[GGA-PBE] tetragonal InN5Sc2Y2 (I4/mmm): theoretical smallest direct gap = 0.328 eV
[PET-MAD-S 1.6 (machine-learned potential)] monoclinic CGe3Si6Sn2 (Cm), under biaxial strain of -0.75% in the (001) plane: energy relative to the unstrained cell = 1.233 meV/atom, mean in-plane stress, positive in tension = -1.230 GPa
[GFN1-xTB (tight binding)] trigonal C8PbSi7 (P3m1): electron effective mass = 0.67 electron masses
[PET-MAD-S 1.6 (machine-learned potential)] tetragonal NiPdSi2 (P4mm) (remark: without LO-TO splitting): highest zone-center phonon = 395 cm⁻¹
[GGA-PBEsol] SnSiO4 (P21), -1% biaxial strain in the (010) plane: lattice constant a = 5.277 Å, lattice constant b = 4.247 Å, lattice constant c = 7.729 Å, density = 4.042 g/cm³, mean distance to the nearest neighbour = 1.744 Å, shortest distance from Si to its first shell of neighbours = 1.623 Å
[rigid-ion Morse (force field)] tetragonal GeO4Ti (P-4m2) (remark: doubtful: it relaxed to a cell whose proportions differ from the given one's by over 8%): volume = 11.0 Å³ per atom
[r²SCAN] HfZr (P-6m2): volume = 22.9 Å³ per atom
[GGA-PBE] cubic AlPdZn (F-43m): density of states within about 0.2 eV of the Fermi level = 0.404 states/eV per atom, mean Fermi velocity = 10.33 10⁵ m/s, shear modulus (Hill average) = 2.79 GPa, Young's modulus (Hill average) = 8.29 GPa, elastic constant C11 = 103.8 GPa, elastic constant C12 = 96.08 GPa
[SevenNet-l3i5 (machine-learned potential)] cubic O6ReSr2Zn (Fm-3m): volume = 12.9 Å³ per atom; vs expt.: O6ReSr2Zn (I4/m): volume = 12.46 Å³/atom (diffraction)
[r²SCAN] FeAsI (Pmn21) (remark: without LO-TO splitting): highest zone-center phonon = 281 cm⁻¹
[GGA-PBEsol] MnCoPtNi (Pmm2): formation energy = -0.02 eV per atom
[PBE+D4] InGa3As4 (Cc) (remark: doubtful: it includes the strain energy of another functional's geometry): energy relative to the Cm order with 42% unlike pairs = -2.716 meV/atom
[SevenNet-l3i5 (machine-learned potential)] trigonal Hg3S2Se (P3m1): bulk modulus = 47 GPa
[DFT-LDA] hexagonal Li8O6Ti (P63cm): bulk modulus = 85 GPa
[GGA-PBE] orthorhombic tridymite (O2Si) (C2221), under uniaxial strain of +1.5% in the [100] direction, other dimensions fixed: energy relative to the unstrained cell = 0.527 meV/atom, uniaxial stress, positive in tension = 0.923 GPa
[GGA-PBE] orthorhombic Fe2ReSi2Y (Cmmm): magnetic moment = 0.55 μB per atom
[r²SCAN] trigonal ordered CdS0.75Te0.25 (P3m1), under biaxial strain of -2.4% in the (0001) plane: lowest optical phonon at the zone centre (negative if imaginary) = 22.04 cm⁻¹
[PBE+U] orthorhombic MnO8Zr3 (Fmm2): formation energy = -3.31 eV per atom
[GGA-PBE] trigonal Ca2F6Sr (P-3m1), under biaxial strain of -2.4% in the (0001) plane: energy relative to the unstrained cell = 6.323 meV/atom, mean in-plane stress, positive in tension = -2.827 GPa
[GW (G0W0 from PBE)] trigonal HfSSe (P3m1): theoretical smallest direct gap = 2.507 eV
[r²SCAN] orthorhombic NbSi8TiV2 (Pmm2), under biaxial strain of -1% in the (001) plane: volume = 13.6 Å³ per atom
[GGA-PBE] orthorhombic Ge2N4Sn (Imma), under biaxial strain of +2% in the (001) plane: hole mass (harmonic mean over directions) = 0.717 m_e
[GGA-PBEsol] rhombohedral ordered Ge0.75Si0.25O2 (R-3), under biaxial strain of +2.4% in the (0001) plane (remark: doubtful): mean electronic relative permittivity = 5.540, long-wavelength refractive index (mean over directions) = 2.354
[DFT-LDA] wurtzite CuCl (P63mc), -3% biaxial strain in the (0001) plane: energy relative to the unstrained cell = 6.396 meV/atom, mean in-plane stress, positive in tension = -1.816 GPa
[GGA-PBEsol] Ag4AuNiSn2 (P-4m2): density = 11.12 g/cm³, mean distance to the nearest neighbour = 2.832 Å, lattice constant a = 4.141 Å, lattice constant c = 8.051 Å, mean distance from the Au site to its 12 nearest neighbours = 2.853 Å
[optB88-vdW] ZrSSe (P3m1), -2.4% uniaxial strain along [11-20]: volume = 23.9 Å³ per atom
[HSE06@PBE] monoclinic InNbO4, [001], [010] shear strain component = +5.4%: theoretical smallest direct gap = 5.151 eV
[GGA-PBE] orthorhombic Ge2Mn3Ru3 (Amm2), at the lattice parameters of Mn3Co3Ge2: mean distance to the nearest neighbour = 2.483 Å, mean distance from the Ru site to its 12 nearest neighbours = 2.559 Å
[HSE] monoclinic ordered SnS1.5Se0.5 (Pm), under biaxial strain of +1% in the (100) plane: theoretical band gap = 1.68 eV
[EAM (force field)] rhombohedral FeNi4Pt2 (R-3m), under biaxial strain of -0.8% in the (0001) plane: volume = 11.8 Å³ per atom
[MS2] monoclinic AuIn4 (C2/m), (100) biaxial strain, ε∥ = +2%, ε⊥ = 0: density of states within about 0.2 eV of the Fermi level = 0.408 states/eV per atom
[GGA-PBE] tetragonal O2Sn (P42/nmc): electron effective mass = 0.14 electron masses; vs expt.: O2Sn (P42/mnm): electron mass = 0.3 m_e (density-of-states)